- Ca2MgGeN (No. 123): HSE06 hybrid DFT (remark: doubtful) elastic stiffness c33 146.9 GPa
- Ca2AuO2I (R-3m): MACE-MPA-0 (machine-learned potential) elastic stiffness c44 16.63 GPa, νH 0.327, polycrystalline longitudinal sound velocity 3.961 km s⁻¹, polycrystalline shear wave velocity 2.007 km s⁻¹, elastic Debye temperature θD 238.8 K
- Sb2Au2Sn (No. 156): SCAN DOS near EF (about ±0.2 eV) 0.464 states/eV per atom
- V5Zn2Al (No. 139): HSE06 hybrid DFT (remark: without LO-TO splitting) highest phonon wavenumber at q = 0 (without LO–TO splitting) 438 1/cm
- MgPbSnTe3 (No. 156): PBE0 computed Eg (direct) 1.505 eV
- YPd2Sb (No. 194): HSE06 hybrid DFT computed energy gap 0.0 eV
- Zr3GaN (No. 63): PET-OMAD-S (machine-learned potential) bulk modulus B 132 GPa
- Au2CuSn (R3m): rev-vdW-DF2 (remark: doubtful: it includes the strain energy of another functional's geometry) enthalpy of formation 0.0 eV/atom
- C10H18Br2N4S2Sn (No. 2), +2.4% strain applied along the [010] axis: HISS (remark: doubtful: the cells may differ in a second way, such as a distortion that only some of them made, so their differences needn't come from the stated change) computed Eg (direct) 5.019 eV, hole effective mass (harmonic mean over directions) 3.018 m0
- rhombohedral lanthanum aluminate (No. 167), (10-10)-plane biaxial strain: +1%: DFT (PBEsol) volume per atom 11 Å^3/atom [experiment: unstrained LaAlO3 (R-3c): volume = 10.85 Å³/atom (diffraction)]
- Ga4AlAsSb4 (No. 44): HSE06 hybrid DFT computed energy gap 0.9 eV
- PtPd7 (Cmmm), -1.5% uniaxial strain along [001]: r2SCAN meta-GGA DOS near EF (about ±0.2 eV) 2.028 states/eV per atom, strain energy Es 0.881 meV atom⁻¹, tension-positive uniaxial stress -1.049 GPa
- low cristobalite (silica), shear strain of +1.5% between the [001] and [110] directions: non-SCC DFTB (tight binding) strain energy Es 0.673 meV atom⁻¹, tangential stress 1.065 GPa
- Zr2PdAu3 (No. 99): vdW-DF (remark: doubtful: it includes the strain energy of another functional's geometry) enthalpy of formation -0.6 eV/atom
- LiNbRhAl (No. 216): rSCAN (remark: doubtful: the gap is so narrow that the bands may be inverted) hole effective mass (harmonic mean over directions) 0.257 m0
- InAl11O17 (P63/mmc), +2% biaxial strain in the (10-10) plane, other dimensions held: DD-PBE0 computed Eg (direct) 6.091 eV
- ordered Cs0.5Na1.5S (No. 115): HSE06 hybrid DFT average electron effective mass 0.33 m0
- Hf2Mn (No. 139): rMS-RPBEl enthalpy of formation -0.1 eV/atom
- silver(III) oxide (No. 43), (100)-plane biaxial strain: +2%: HSEsol computed Eg (direct) 1.775 eV
- LaMoN3 (Ama2): PET-OMAD-S (machine-learned potential) volume per atom 17 Å^3/atom
- BaSiOSe2 (P212121), on the lattice of SrSiOSe2: SevenNet-0 (machine-learned potential) modulus of rigidity (Hill average) 11.60 GPa, E_Hill 31.09 GPa, νH 0.340, polycrystalline longitudinal sound velocity 3.227 km s⁻¹, polycrystalline shear wave velocity 1.588 km s⁻¹, elastic Debye temperature θD 182.8 K
- Mg3MnO4 (Cmmm): r2SCAN+rVV10 average electron effective mass 0.35 m0
- ErSeBr (Pmmn): r2SCAN+D3(BJ) (remark: not the ground state) largest local magnetic moment (spin contribution) 2.947 μ_B
- Pb2TaNbO7 (No. 38): DFT (PBEsol) enthalpy of formation -2.3 eV/atom
- hafnium oxide (No. 60), +1.5% axial strain along [001] at fixed cross-section: r2SCAN meta-GGA (remark: doubtful) hole effective mass (harmonic mean over directions) 2.915 m0
- Hf4Ru3Zn (No. 123): r2SCAN+SOC DOS near EF (about ±0.2 eV) 0.206 states/eV per atom
- silver aluminum sulfide (No. 38): MS-PBEl computed energy gap 0.3 eV [experiment: AgAlS2 (chalcopyrite, I-42d): band gap = 3.13 eV]
- Zr2CuGa3 (No. 166): DFT (PBEsol) DOS near EF (about ±0.2 eV) 0.549 states/eV per atom
- Cd3BeS2Te2 (Pm), +1.5% biaxial strain in the (001) plane, other dimensions held: DFT (PBEsol) computed energy gap 0.4 eV
- WTiMoS6 (P3m1): r2SCAN+rVV10 DOS near EF (about ±0.2 eV) 0.179 states/eV per atom
- Au5Ni4 (No. 12), ISPIN = 1: DFT-LDA (remark: doubtful) DOS near EF (about ±0.4 eV) 1.635 states/eV per atom
- magnesium gallate (No. 64): MS1 volume per atom 11 Å^3/atom